Computed values

compound, space group, system, experimental value, functional, remark, result
InAg, Imma, -, -, DFT-PBE, doubtful: it includes the strain energy of another functional's geometry, energy relative to the R-3m order 0.343 meV/atom
AlGa₄InAs₆, P3m1, -, -, PET-OMat-S (machine-learned potential), -, bulk modulus 57 GPa
Ga3AlAs4, P-4m2, "+2% biaxial strain in the (001) plane, other dimensions held", -, DFT-PBEsol, -, "energy relative to the unstrained cell 8.705 meV/atom; mean in-plane stress, positive in tension 2.948 GPa"
EuAgSi2, I41/amd, -, -, PBE+U, -, lattice constant a 4.302 Å; lattice constant c 35.84 Å
BiAsSe₂Te, -, "nanosheet, on the lattice of BiSbSe2Te", -, DFT-PBEsol, doubtful, electron affinity 5.09 eV
rutile germanium oxide, -, +1.6% uniaxial strain along [100], "unstrained GeO2 (P42/mnm): electronic permittivity 4.1 (in the basal plane); unstrained GeO2 (crystalline, 6-coordinated Ge, P42/mnm): refractive index 2.016 (at 589 nm, mean over crystal directions if anisotropic)", DFT (LDA), -, mean electronic relative permittivity 4.454; long-wavelength refractive index (mean over directions) 2.110
MnKO₂, I4̄2d, -, -, DFT (LDA), -, magnetic moment 0.00 μB per atom
GeSi5N8, F-43m, -, -, DFT-PBEsol, -, lattice constant a 7.821 Å; density 4.514 g/cm³; mean distance to the nearest neighbour 1.835 Å
Cd₂Na₂CTe, Pmm2, -, -, DFT (LDA), doubtful: it includes the strain energy of another functional's geometry, formation energy 0.27 eV per atom
spinel CdGa2O4, Fd-3m, -, "band gap 3.5 eV (powder, diffuse reflectance)", HSE06@PBE, -, calculated band gap 3.27 eV
SnZn₂GeO₆, R3, "+1.6% biaxial strain in the (10-10) plane, other dimensions held", -, DFT-PBEsol, -, "energy relative to the unstrained cell 6.644 meV/atom; mean in-plane stress, positive in tension 6.544 GPa"
NbHfN₂, P4/mmm, -, -, DFT-PBE, -, density of states within about 0.2 eV of the Fermi level 0.438 states/eV per atom; mean Fermi velocity 8.218 10⁵ m/s
alpha′-InAg₃, -, at 15 GPa, -, DFT-PBEsol, doubtful, density of states within about 0.2 eV of the Fermi level 0.261 states/eV per atom
Pb₂ZrTiO₆ (PZT 50/50), I4mm, -0.8% biaxial strain in the (001) plane, -, DFT-PBEsol, -, volume 13.3 Å³ per atom
SnGeSe₂, Pmn2₁, -, -, GLLB-SC, -, calculated smallest direct gap 1.325 eV
BaCsBr₃, Pnma, -, -, DFT-PBE, -, formation energy -2.13 eV per atom
CaSO4, F-43m, -, CaSO4 (Cmcm): volume 12.73 Å³/atom (diffraction), MACE-MPA-0+D3(BJ) (machine-learned potential), -, volume 25.4 Å³ per atom
KCo2Ga9, P6/mmm, -, -, optB88-vdW, -, density of states within about 0.4 eV of the Fermi level 0.269 states/eV per atom
wurtzite CdTe, P63mc, +1.6% biaxial strain in the (0001) plane, -, DFT-PBEsol, -, strain normal to the (0001) plane -1.224 %
Mo₂Ba₃O₇, I4/mmm, -, -, PET-OMat-S (machine-learned potential), -, elastic constant C44 48.40 GPa
ZnBeSeTe, Pmm2, +2.4% biaxial strain in the (100) plane, -, PET-MAD-S 1.6+D3(BJ) (machine-learned potential), -, volume 23.9 Å³ per atom
HgCdI₄, C2/m, -, -, PBEsol0, -, calculated smallest direct gap 2.533 eV
Co₆NbTi, P6̄m2, -, -, optB86b-vdW, -, magnetic moment 0.00 μB per atom
VZnLa₂O₆, R3̄, -, -, PBE+U, -, largest spin moment on one atom 0.980 μB